First-principles data

monoclinic chromic chloride / rev-vdW-DF2 / lattice constant a 5.950 Å / lattice constant b 10.30 Å / lattice constant c 6.049 Å / density 2.994 g/cm³ / mean distance to the nearest neighbour 2.341 Å / β of the conventional cell 108.6 °; vs experiment: a = 5.96, b = 10.319, c = 6.116 Å (monoclinic, powder, 293 K, neutron diffraction, on the paper's own axes); CrCl3 (hexagonal): density = 2.87 g/cm³ (298 K)
orthorhombic GaAl4Sb5(100) surface (Imm2), 8.7 Å slab / DFT (PBEsol) / electron affinity 4.18 eV
spinel dimagnesium silicate, gallium on the silicon site (Ga(Si)), 12.5% Ga-doped / LAK / calculated widest gap near the Fermi level 5.842 eV / calculated gap between filled and empty levels 0.000 eV; vs experiment: undoped Mg2SiO4 (forsterite, Pnma): band gap = 8.7 eV (300 K, normal-incidence specular reflectance)
ZrTiSi2 (Pmn21) / rev-vdW-DF2 / density of states within about 0.2 eV of the Fermi level 0.284 states/eV per atom
willemite-II trisilicon tetranitride, aluminum on the silicon site (Al(Si)), on 1 of 12 sublattice sites / DFT (PBEsol) / largest spin moment on one atom 0.063 μB
TaNb3AsP3 (Cm), neutral P-on-Nb antisite (site 1 of 3), 24-atom cell, from the pure elements / PET-OMat-S (machine-learned potential) / formation energy 3.24 eV
magnesium monoxide / PBEsol+D3 / volume 9.2 Å³ per atom; vs experiment: volume = 9.35 Å³/atom (300 K, diffraction)
monoclinic Ga3Al3As3Bi2Sb(010) surface (Cm), 6.4 Å slab / DFT (PBE) / ionization energy 4.77 eV